DFT results

Within DD-r²SCANH with spin-orbit coupling, hexagonal sodium copper oxide Na4Cu6O5 (P-62c) is found to have a calculated band gap of 2.50 eV.
Within DD-r²SCANH with spin-orbit coupling, Tl2HfO2F2 (I4/mmm) is found to have a calculated band gap of 5.02 eV.
Within DFT (PBE), tetragonal vanadium iron aluminum silicide V3Fe9Al2Si2 (P4mm) is found to have a calculated band gap of 0.00 eV.
Within hybrid DFT (HSE06), LiTiMnH6 (F-43m) is found to have a calculated band gap of 2.38 eV.
orthorhombic intermetallic YPtIn (Pnma) was studied in DFT (PBE), where its calculated band gap equals 0.00 eV. As measured, YPtIn (P-62m) has a band gap of 0 eV (a metal, no gap).
Within DFT (r2SCAN), Ca4U2O9 (P-3c1) is found to have a calculated band gap of 1.47 eV.
CoMn2Br6 (Pnnm) was studied in r²SCAN+U, where its calculated band gap equals 2.39 eV.
NaCa2SnH (P4/mmm) was studied in hybrid DFT (HSE06), where its calculated band gap equals 0.00 eV.
Within DFT (r2SCAN), cubic intermetallic TaNi2Be (Fm-3m) is found to have a calculated band gap of 0.00 eV.
Within DD-r²SCANH with spin-orbit coupling, tetragonal lithium calcium germanate (Li2CaGeO4) (I-42m) is found to have a calculated band gap of 8.00 eV.
Within r²SCANh, trigonal Ba3Hf2GeO9 (P-3m1) is found to have a calculated band gap of 5.50 eV.
Within DFT (PBEsol), monoclinic magnesium gold rhodium oxide MgAu2RhO4 (P2/m) is found to have a calculated band gap of 0.00 eV.
Within HSEsol, Fr2KSbCl6 (Fm-3m) is found to have a calculated band gap of 4.13 eV.
tetragonal magnesium dichromate (MgCr2O7) (P42/m) was studied in DFT (PBE), where its calculated band gap equals 2.52 eV.
orthorhombic lead scandium selenide PbSc2Se4 (Cmcm) was studied in r²SCAN+rVV10, where its calculated band gap equals 0.98 eV.
hexagonal magnesium tantalum boride Mg3Ta2B10 (P6/mmm) was studied in DFT (PBE), where its calculated band gap equals 0.00 eV.
demicheleite-(I) (bismuth sulfoiodide) (Pnma) was studied in hybrid DFT (HSE06), where its calculated band gap equals 2.41 eV. Experimentally, BiSI (Pnma) has an optical gap of 1.64 eV (optical absorption).
orthorhombic cesium gold antimonide Cs3Au3Sb2 (Cmce) was studied in DFT (r2SCAN), where its calculated band gap equals 1.42 eV.
Within r²SCAN+rVV10, TlLuOS (R-3m) is found to have a calculated band gap of 1.89 eV.
hexagonal zinc telluride (ZnTe) (P6422) was studied in an optimally tuned hybrid with spin-orbit coupling, where its calculated band gap equals 1.41 eV. In experiments on ZnTe (F-43m), the band gap is 2.26 eV (298 K).
orthorhombic intermetallic Th2ZrPt3Sn3 (Imm2) was studied in hybrid DFT (HSE06), where its calculated band gap equals 1.09 eV.
monoclinic lithium lutetium niobium oxide LiLu2NbO6 (P21/c) was studied in hybrid DFT (HSE06), where its calculated band gap equals 5.25 eV.
NH4H2PO2 (Cmme) was studied in r²SCAN+D4, where its calculated band gap equals 5.65 eV.
HP-bismuth oxide was studied in hybrid DFT (HSE06), where its calculated band gap equals 2.63 eV. As measured, Bi2O3 (δ) has a band gap of 2.75 eV (indirect).